Simulation summary

1. (100) Cu3Se2 surface (P-42_1m), 9.4 Å thick film: PBEsol density of electronic states g(E) within roughly 0.2 eV on either side of the Fermi level 0.678 states/eV per atom
2. Nb2WCN2 (P3m1), selenium-for-carbon substitution (SeC), 1 in every 4 substituted: LDA density of electronic states g(E) within roughly 0.4 eV on either side of the Fermi level 0.197 states/eV per atom
3. (11-20) GeSi2 surface (P3m1), 7.8 Å thick hydrogen-passivated film: r²SCAN+rVV10 excess energy per unit surface area vs. the bulk and free H2 molecules 0.301 J/m²
4. ZrSnS4 (C2/m), isolated sheet, thickness of 2 layers: LDA (VWN) (remark: doubtful: the gap is so narrow that the bands may be crossed or inverted) theoretical Eg (direct) 0.634 eV
5. NbMo3S8 (Imm2), N substituting for S (site 4 of 4), 3.12% N: r²SCAN (remark: doubtful: the average over energy may be far from the value at the Fermi level itself, and can even change the other way) density of electronic states g(E) within roughly 0.4 eV on either side of the Fermi level 0.230 states/eV per atom
6. BaFeNiAl9 (P-6m2): PET-OMat-S (machine-learned potential) formation energy per atom -0.37 eV/atom
7. (010) oP10-FeB4 surface, 5.3 Å thick film: PBEsol (remark: doubtful) density of electronic states g(E) within roughly 0.2 eV on either side of the Fermi level 0.441 states/eV per atom, maximum spin magnetic moment on a single atom 0.496 μB
8. Mg2CdZn3Se6 (P31m): PBE+D3(BJ)+U CBM effective mass 0.14 m_e
9. GeP (C2/m), isolated sheet, thickness of 2 layers: PBE+D3 CBM effective mass 0.31 m_e
10. (10-10) 4H-SiC surface (P6_3mc), 10.7 Å thick hydrogen-passivated film: PBEsol+D3 excess energy per unit surface area vs. the bulk and free H2 molecules 0.088 J/m²
11. Ge4SSeTe2 (Pm), sheet, 1 layer: HSE06@PBE (remark: doubtful) electron affinity (EA) 3.57 eV
12. (110) Ag surface, 8.5 Å thick film: revPBE (remark: doubtful) density of electronic states g(E) within roughly 0.2 eV on either side of the Fermi level 0.318 states/eV per atom
13. CoNiTe2 (P-3m1), Sb substituting for Te, 8.33% Sb: PBE lattice parameter a 3.993 Å, unit cell dimension c 5.278 Å, doped-site bond distance d_avg, averaged over the 6 nearest neighbours 2.639 Å, per-atom volume change ΔV/V0 -0.490 %
14. (100) Nb2CN surface (Imm2), 7.5 Å thick film: PBE ⟨dNN⟩ 2.141 Å, z_max − z_min of the slab's atomic positions 5.797 Å, closest atom–atom distance 2.020 Å
15. (110) CdO surface (F-43m), 14.2 Å thick film: LDA theoretical Eg (direct) 0.275 eV [expt.: bulk CdO (Fm-3m): smallest direct gap = 2.28 eV (100 K, thermoreflectance)]
16. (111) LaB6 surface (Pm-3m), 9.5 Å thick film: PBEsol workfunction 4.15 eV [expt.: work function = 2.8 eV (single crystal, (111) face, 300 K, field-emission retarding potential)]
17. (111) NiAg3 surface (Pm-3m), 6.9 Å thick film: PBE (remark: doubtful) density of electronic states g(E) within roughly 0.2 eV on either side of the Fermi level 0.486 states/eV per atom
18. ordered Sc0.75In0.25N (Pmmm), neutral lithium interstitial (Li_i), 32-atom cell, chemical potentials of the pure elements: PET-OMat-S (machine-learned potential) defect formation energy 2.26 eV
19. WSSe (P-3m1), isolated sheet, thickness of 2 layers: PBE+D3(BJ) electron affinity (EA) 4.26 eV
20. LuVS4 (I41/amd), Hf substituting for V, 1 in 6: r²SCAN (remark: doubtful: it includes the strain energy of another functional's geometry) substitution energy -0.39 eV
21. (100) PdNiGe2 surface (Pmn2_1), 7.0 Å thick film: PBEsol specific surface energy 1.48 J/m²
22. (100) γ-CuTi-type TiAg surface, 7.2 Å thick film: PBEsol specific surface energy 1.85 J/m²
23. (101) BaFe2P2 surface (I4/mmm), 14.5 Å thick film: PBEsol (remark: doubtful) density of electronic states g(E) within roughly 0.2 eV on either side of the Fermi level 0.736 states/eV per atom
24. ordered Mg0.5Hg0.5Se0.5Te0.25S0.25 (Pm): PBE average bond length from Te to its 4 closest atoms 2.792 Å, average bond length from S to its 4 closest atoms 2.602 Å
25. Ga2AlAsSb2 (P3m1), neutral aluminum vacancy (VAl), 24-atom cell, chemical potentials of the pure elements: PET-OMat-S (machine-learned potential) defect formation energy 2.30 eV
26. ordered Sn0.5Ge0.5 (Pmma), indium-for-tin substitution (InSn), 25% In doping: vdW-DF-cx density of electronic states g(E) within roughly 0.4 eV on either side of the Fermi level 0.175 states/eV per atom
27. (111) cuprite-type Ag2O surface, 13.6 Å thick film: HSE06+D3(BJ) electron affinity (EA) 4.07 eV
28. (100) D023 HfAl3 surface (I4/mmm), 3.9 Å thick film: r²SCAN density of electronic states g(E) within roughly 0.2 eV on either side of the Fermi level 0.492 states/eV per atom
29. NbPSe (Immm), (001) surface, 6.2 Å film: SevenNet-0 (machine-learned potential) specific surface energy 1.09 J/m²
30. (110) full-Heusler MnNi2Sb surface, 6.3 Å thick film: PBE density of electronic states g(E) within roughly 0.2 eV on either side of the Fermi level 0.706 states/eV per atom, spin polarization around the Fermi energy -14.74 %, maximum spin magnetic moment on a single atom 3.707 μB
31. ordered Ba0.5Sr1.5CaMoO6 (P-4m2): PET-OMAD-S (machine-learned potential) atomic volume 14.0 Å³ per atom
32. R-phase BiFeO3, neutral bismuth-on-iron antisite (BiFe), 30-atom host supercell: r²SCAN average nearest-neighbor outward relaxation at the defect site 0.238 Å, displacement d_max of the most displaced host atom 0.312 Å